Calculated properties

ScIn₃N₄ (No. 215), O incorporated on the N sublattice, 1 in 16 by PBEsol → computed largest eigenvalue gap in the neighborhood of the Fermi level 0.915 eV, computed E_gap (HOMO-LUMO) 0.000 eV
SiO₂ (No. 46) by HSE06@PBE → computed largest eigenvalue gap in the neighborhood of the Fermi level 7.456 eV, computed E_gap (HOMO-LUMO) 7.456 eV [experiment: SiO2 (amorphous, fused silica): band gap 8.7 eV]
CsNbWO₆ (No. 74), neutral W vacancy, 36-atom cell by PBE → computed largest eigenvalue gap in the neighborhood of the Fermi level 2.122 eV, computed E_gap (HOMO-LUMO) 0.000 eV [experiment: undoped CsNbWO6 (alloy, Fd-3m): band gap 3.5 eV (diffuse reflectance)]
Hf₄Sn₁₂PS₃₁ (No. 160) by AM05 (remark: doubtful) → computed largest eigenvalue gap in the neighborhood of the Fermi level 0.357 eV
Na3As-type Li₃P, Ge incorporated on the P sublattice, under +2% of biaxial strain in the (0001) plane, 5.56% Ge by r²SCAN+D3(BJ)-ATM → computed largest eigenvalue gap in the neighborhood of the Fermi level 0.776 eV, computed E_gap (HOMO-LUMO) 0.000 eV
ScAlN₂ (No. 12), under +1% of biaxial strain in the (001) plane ({311} on the underlying cubic axes) by HSE06 → computed largest eigenvalue gap in the neighborhood of the Fermi level 1.869 eV, computed E_gap (HOMO-LUMO) 1.869 eV
W₂SSe₃ (No. 156), neutral Se-on-S antisite defect, 24-atom cell by PBE+D3(BJ) → computed largest eigenvalue gap in the neighborhood of the Fermi level 0.813 eV, computed E_gap (HOMO-LUMO) 0.813 eV
Al₂InGaO₆ (No. 146), neutral In-on-Al antisite defect (site 1 of 2), 40-atom cell by r2SCAN → computed largest eigenvalue gap in the neighborhood of the Fermi level 3.795 eV, computed E_gap (HOMO-LUMO) 3.795 eV
GeSiO₄ (No. 20), neutral Ge self-interstitial, 24-atom cell by HSE06 → computed largest eigenvalue gap in the neighborhood of the Fermi level 3.592 eV, computed E_gap (HOMO-LUMO) 3.592 eV
Si₂N₂O (No. 36) by HSE06@PBE → computed largest eigenvalue gap in the neighborhood of the Fermi level 6.533 eV, computed E_gap (HOMO-LUMO) 6.533 eV
KMgP (No. 67), under -4.5% of biaxial strain in the (110) plane (on the ordered crystal's own axes) by LDA → computed largest eigenvalue gap in the neighborhood of the Fermi level 1.850 eV, computed E_gap (HOMO-LUMO) 1.850 eV
Al2AsSb (P-4m2) by PBE+D3 → computed largest eigenvalue gap in the neighborhood of the Fermi level 0.783 eV, computed E_gap (HOMO-LUMO) 0.783 eV
Ge₃N₄ (No. 159), neutral interstitial O atom, 28-atom cell by PBE → computed largest eigenvalue gap in the neighborhood of the Fermi level 1.423 eV, computed E_gap (HOMO-LUMO) 1.423 eV
Ga₂AlN₃ (No. 156), O incorporated on the N sublattice (site 1 of 6), 1 in 24 by PBE → computed largest eigenvalue gap in the neighborhood of the Fermi level 2.155 eV, computed E_gap (HOMO-LUMO) 0.000 eV [experiment: Ga2AlN3 (alloy, P63mc): band gap 4.09 eV (film, photoluminescence peak)]
orthorhombic MgSiN2 (Pna21), neutral N vacancy (site 1 of 2), 32-atom cell by PBE0+D4 (remark: doubtful) → computed largest eigenvalue gap in the neighborhood of the Fermi level 2.069 eV [experiment: undoped MgSiN2 (wurtzite-type superstructure, orthorhombic, Pna21): band gap 5.6 eV (powder, X-ray absorption and emission spectroscopy)]
Sc₃InN₄ (No. 47), Al incorporated on the In sublattice, 1 in 4 by PBEsol → computed largest eigenvalue gap in the neighborhood of the Fermi level 0.552 eV, computed E_gap (HOMO-LUMO) 0.552 eV
Mo₂Se₃Te (No. 156), neutral interstitial F atom, 24-atom cell by PBE+D2 (remark: doubtful: the moment doesn't fit the electron count, so bands are partly filled on this k-mesh) → computed largest eigenvalue gap in the neighborhood of the Fermi level 0.302 eV, computed E_gap (HOMO-LUMO) 0.000 eV [experiment: Mo2Se3Te (alloy, P63/mmc): optical gap 1.42 eV (1 layer, photoluminescence peak)]
Cs2CdSe2O6 (R-3m), Al substituting for Cd, 1 in 4 by PBEsol → computed largest eigenvalue gap in the neighborhood of the Fermi level 3.584 eV, computed E_gap (HOMO-LUMO) 0.000 eV
ScInN₂ (No. 156) by r²SCAN+rVV10 → computed largest eigenvalue gap in the neighborhood of the Fermi level 1.577 eV, computed E_gap (HOMO-LUMO) 1.577 eV
Ge₄STeSe₂ (No. 6) by HSEsol → computed largest eigenvalue gap in the neighborhood of the Fermi level 1.137 eV, computed E_gap (HOMO-LUMO) 1.137 eV
Ga₅AlP₆ (No. 21), Si incorporated on the P sublattice (next to 4 Ga), 1 in 12 by PBEsol+D3(BJ) → computed largest eigenvalue gap in the neighborhood of the Fermi level 1.139 eV, computed E_gap (HOMO-LUMO) 0.000 eV
WS2, As substituting for S in a sheet, 7.14% As by HSE06 → computed largest eigenvalue gap in the neighborhood of the Fermi level 2.034 eV, computed E_gap (HOMO-LUMO) 0.000 eV
Bi3SbTe6, neutral Te vacancy (site 1 of 6) in a sheet, 20-atom cell by PBEsol → computed largest eigenvalue gap in the neighborhood of the Fermi level 0.526 eV, computed E_gap (HOMO-LUMO) 0.526 eV
Lu₂NbVO₈ (No. 82) by r2SCAN → computed largest eigenvalue gap in the neighborhood of the Fermi level 3.086 eV, computed E_gap (HOMO-LUMO) 3.086 eV
WMoSe₃Te (No. 156), Ta incorporated on the W sublattice, 1 in 4 by PBE0 → computed largest eigenvalue gap in the neighborhood of the Fermi level 0.493 eV, computed E_gap (HOMO-LUMO) 0.000 eV
rock-salt PbTe (No. 225) by HSE06@PBE → computed largest eigenvalue gap in the neighborhood of the Fermi level 1.003 eV, computed E_gap (HOMO-LUMO) 1.003 eV [experiment: band gap 0.3 eV (approximate)]
rhombohedral perovskite KNbO₃, Ta incorporated on the Nb sublattice, 1 in 7 by PBE → computed largest eigenvalue gap in the neighborhood of the Fermi level 2.412 eV, computed E_gap (HOMO-LUMO) 2.412 eV
Ge₃Si₃N₈ (No. 6) by PBE → computed largest eigenvalue gap in the neighborhood of the Fermi level 3.480 eV, computed E_gap (HOMO-LUMO) 3.480 eV
YSc₂AlN₄ (No. 3), neutral Al-on-Y antisite defect (site 2 of 2), 32-atom cell by HSEsol → computed largest eigenvalue gap in the neighborhood of the Fermi level 2.023 eV, computed E_gap (HOMO-LUMO) 2.023 eV
KAuF₄ (No. 140), neutral F vacancy, 24-atom cell by PBE → computed largest eigenvalue gap in the neighborhood of the Fermi level 1.872 eV, computed E_gap (HOMO-LUMO) 0.798 eV
Al₇P₃As₄ (No. 5) by HSE06 → computed largest eigenvalue gap in the neighborhood of the Fermi level 2.187 eV, computed E_gap (HOMO-LUMO) 2.187 eV
InGaAl₂P₄ (No. 6), neutral Al-on-In antisite defect, 32-atom cell by HSE06@PBE → computed largest eigenvalue gap in the neighborhood of the Fermi level 2.171 eV, computed E_gap (HOMO-LUMO) 2.171 eV